Computed values

| compound | symmetry | functional | remark | result | measured |
|---|---|---|---|---|---|
| NaGeBO$_4$ | No. 161 | hybrid DFT (HSE06) | - | calculated minimum direct energy gap 5.21 eV | - |
| Ca2Sn3Te5 | I4/mmm | hybrid DFT (HSE06) | - | calculated minimum direct energy gap 0.72 eV | - |
| TiMgHo$_2$O$_6$ | No. 11 | hybrid DFT (HSE06) | 4f levels left out | calculated minimum direct energy gap 4.88 eV | - |
| Ba$_3$H$_4$S$_5$ | No. 164 | HSE06+D3 | - | calculated minimum direct energy gap 3.98 eV; mass density 3.15 g/cc | - |
| BiSeI | Cmc21 | hybrid DFT (HSE06) | - | calculated minimum direct energy gap 2.16 eV | BiSeI (Pnma): smallest direct gap 1.39 eV (film, room-temperature photoluminescence peak) |
| BeSrPH | No. 156 | DFT (r2SCAN) | - | calculated minimum direct energy gap 2.70 eV | - |
| delta-AlLiO$_2$ | - | hybrid DFT (HSE06) | - | calculated minimum direct energy gap 8.37 eV; mass density 3.54 g/cc | density 3.51 g/cm³ (δ) |
| MgCrMoO4 | P4122 | r2SCAN+U | - | calculated minimum direct energy gap 2.66 eV | - |
| ReRhAs$_2$Te$_2$ | No. 18 | hybrid DFT (HSE06) | - | calculated minimum direct energy gap 1.19 eV; calculated band gap with SOC 0.76 eV | - |
| beta-SrCN$_2$ | - | hybrid DFT (HSE06) | - | calculated minimum direct energy gap 5.43 eV | - |
| CsRb$_2$H$_6$B | No. 156 | hybrid DFT (HSE06) | - | calculated minimum direct energy gap 4.02 eV | - |
| HfNCl | P4/nmm | r2SCAN+rVV10 | - | calculated minimum direct energy gap 2.98 eV | HfNCl (R-3m): smallest direct gap 4.0 eV (powder, optical spectroscopy) |